Compound & Symmetry & System & Theory & Remark & Result & measured \\
\hline
KSbSeTe & - & two-dimensional crystal & revPBE+D3(BJ) & - & electron affinity 3.90 eV & - \\
Mn2Rh3Ni3 intermetallic & P-4m2 & - & MACE-MPA-0 (machine-learned potential) & - & average volume per atom 12.9 Å^3/atom & - \\
calcium osmium oxide CaOsO3 & I4/mcm & - & PBE & doubtful & density of states within about 0.2 eV of the Fermi energy 0.558 states/eV per atom & - \\
TaW2Mo3 intermetallic & Pm & - & PET-MAD-S 1.6 (machine-learned potential) & - & average volume per atom 16.2 Å^3/atom & - \\
ordered Hf0.375Zr0.625N & P3m1 & - & LDA & - & formation energy from the elements -2.15 eV per atom & - \\
ordered Na0.5Li0.5Ta0.5Nb0.5O3 & R3 & - & MACE-MPA-0 (machine-learned potential) & - & average volume per atom 12.5 Å^3/atom & - \\
Cs2HgGeBr6 & P4/mmm & - & r²SCAN+D3(BJ) & doubtful & density of states within about 0.4 eV of the Fermi energy 0.060 states/eV per atom & - \\
CrCl3 & P3212 & - & LDA & - & net magnetic moment μ 0.75 μB/atom & CrCl3 (rhombohedral low-temperature phase, R-3): saturation moment per atom 0.75 μB (in a saturating field, 2 K, magnetization) \\
strontium hafnium tin oxide Sr3Hf2SnO9 & P-3m1 & - & PBEsol & - & length of lattice vector a 5.775 Å; c-axis lattice parameter 7.073 Å; crystal density 7.173 g/cm³; ⟨dNN⟩ 2.210 Å; shortest center-to-vertex distance in the Hf coordination polyhedron 2.041 Å; maximum first-shell bond length around hafnium 2.045 Å & - \\
aluminum chloride AlCl3 & C2/m & biaxial ε∥ = +2.4%, (001) plane & PBE+D3(BJ) & - & electron effective mass m* 0.54 m_0 & - \\
strontium hafnium manganese oxide Sr2HfMnO6 & P4/mmm & - & PBEsol & not the ground state; doubtful & density of states within about 0.2 eV of the Fermi energy 0.151 states/eV per atom; spin polarisation in the vicinity of the Fermi level 89.65 % & - \\
HfZr2N3 & C2/m & +4.5% shear strain between [100] and [010] & optB88-vdW & - & density of states within about 0.4 eV of the Fermi energy 0.309 states/eV per atom & - \\
yttrium indium aluminum nitride YIn3Al2N6 & Cm & - & PET-OMAD-S (machine-learned potential) & - & K0 146 GPa & - \\
LaYScAlO6 & I-4 & - & PBEsol & - & computed smallest direct gap 3.500 eV & - \\
Sn2S3Se & Imm2 & +2.4% uniaxial strain along [100] & GLLB-SC & doubtful & hole conductivity effective mass (directional harmonic mean) 0.921 m_0 & - \\
ScAgSTe & Pmm2 & - & r2SCAN & - & computed smallest direct gap 0.605 eV & - \\